DFT results

Cd8ZnHg3S2Se10 (P1) by Stillinger-Weber (force field) → average volume per atom 27 Å^3/atom
ordered In0.5Al0.5P0.5Sb0.5 (R3m) by r2SCAN → average volume per atom 27 Å^3/atom
In3P2As (I-4m2) by GFN1-xTB (tight binding) → average volume per atom 27 Å^3/atom
Si5C (I-4m2) by PBEsol → average volume per atom 16 Å^3/atom
Hf2Zr4TiNbO16 (Imm2) by PBEsol → average volume per atom 12 Å^3/atom
Ga3AsP2 (Cmc21) by PET-OMAD-S (machine-learned potential) → average volume per atom 21 Å^3/atom
SnGeSi (C2/m) by PBEsol → average volume per atom 25 Å^3/atom
cubic double perovskite OsCaBa2O6 by PET-OMat-S (machine-learned potential) → average volume per atom 15 Å^3/atom [experiment: volume 14.60 Å³/atom (diffraction)]
ordered Ta0.25Nb0.75N (Imm2) by PET-MAD-S 1.6 (machine-learned potential) → average volume per atom 11 Å^3/atom
Zn2Cd4Te5S (P1) by LDA → average volume per atom 29 Å^3/atom
ordered Cd0.5Hg0.5Te (P3m1) by PBEsol → average volume per atom 34 Å^3/atom
RuAlLa (Imma) by PBE → average volume per atom 20 Å^3/atom
MoGe (P213) by PBE → average volume per atom 16 Å^3/atom
BiAs7 (R3m) by PBEsol → average volume per atom 23 Å^3/atom
ordered InSe0.75S0.25 (C2/m) by PET-OMAD-S+D3(BJ) (machine-learned potential) → average volume per atom 27 Å^3/atom
NiHfGeSi (Pmn21) by PBEsol → average volume per atom 15 Å^3/atom
Sn4Pd (Ccce) by r2SCAN → average volume per atom 24 Å^3/atom [experiment: volume 23.55 Å³/atom (diffraction)]
ordered Ta0.5Nb0.5WS0.5Se3.5 (Pm) by GFN1-xTB (tight binding) → average volume per atom 18 Å^3/atom
PtSeTe (P3m1) by PBE → average volume per atom 24 Å^3/atom
Au2Mn (I4/mmm) by SevenNet-l3i5 (machine-learned potential) → average volume per atom 17 Å^3/atom
BiIn8Ag6Sb (Cm) by PBEsol → average volume per atom 23 Å^3/atom
HfZr2S3 (R32) by PBE → average volume per atom 18 Å^3/atom
CdAs2 (I4122) by PBE+D3(BJ) → average volume per atom 25 Å^3/atom
CrTiHfN3 (I4mm) by PBEsol → average volume per atom 10 Å^3/atom